crystal & space group & system & observed & functional & remark & calculated band gap [eV] \\
\hline
AlNa$_{2}$I$_{3}$ & Immm & - & - & AM05 & - & 1.68 \\
ScNbO4 & C2/c & - & ScNbO4 (monoclinic wolframite-type, P2/c): band gap 4.8 eV (powder, UV-vis diffuse reflectance) & r2SCAN & - & 3.73 \\
rhombohedral AlLaO$_{3}$ & R-3c & - & band gap 5.6 eV (single crystal, optical measurement) & r2SCAN+SOC & - & 4.39 \\
Zr$_{2}$HfS$_{2}$Se$_{4}$ & P3m1 & (0001) biaxial strain, ε = -1.5% & - & LDA & doubtful: the gap is so narrow that the bands may be crossed or inverted & 0.02 \\
NiPd & R-3m & - & - & BLYP+SOC & - & 0.00 \\
TiNbAl & P63/mmc & +1.2% shear strain between [11-20] and [1-100] & - & HSE06 & - & 0.00 \\
Ir4Ni & R-3m & -3% biaxial strain in the (0001) plane, other dimensions held & - & r2SCAN+rVV10 & - & 0.00 \\
PbTaO3 & Pm-3m & - & - & HSE06 & - & 0.00 \\
Cd$_{2}$Cs$_{2}$SSe$_{2}$ & C2/m & (100) biaxial strain, ε = -1% & - & evGW@r2SCAN & - & 3.03 \\
gamma-TaNO & - & - & optical gap 2.15 eV (roughly, at an unstated temperature) & DD-r2SCANH & - & 3.66 \\
GaFeO$_{3}$ & P6$_{3}$/mmc & - & GaFeO3 (Pna21): band gap 2.3 eV (approximate value) & HSE06 & not the ground state & 3.23 \\
Ag2ZnGeTe4 & I-4 & +3.6% shear strain between [100] and [001] & - & PBE0 & - & 1.41 \\
ordered Ge$_{0.25}$Si$_{0.75}$ & R-3 & +1% uniaxial deformation along [0001], cell otherwise fixed & - & SG4 & - & 0.00 \\
CaY2Pt2Au & I4mm & - & - & OFR2 & - & 0.00 \\
GeS$_{2}$ & P3$_{1}$21 & biaxially strained by +1.5% in the (0001) plane, cell otherwise fixed & unstrained GeS2 (amorphous, glass): optical gap 3.2 eV (approximate) & optB88-vdW & - & 1.68 \\
Ti$_{3}$Si & Pm-3n & with the lattice vectors of V$_{3}$Si & - & HISS & - & 0.00 \\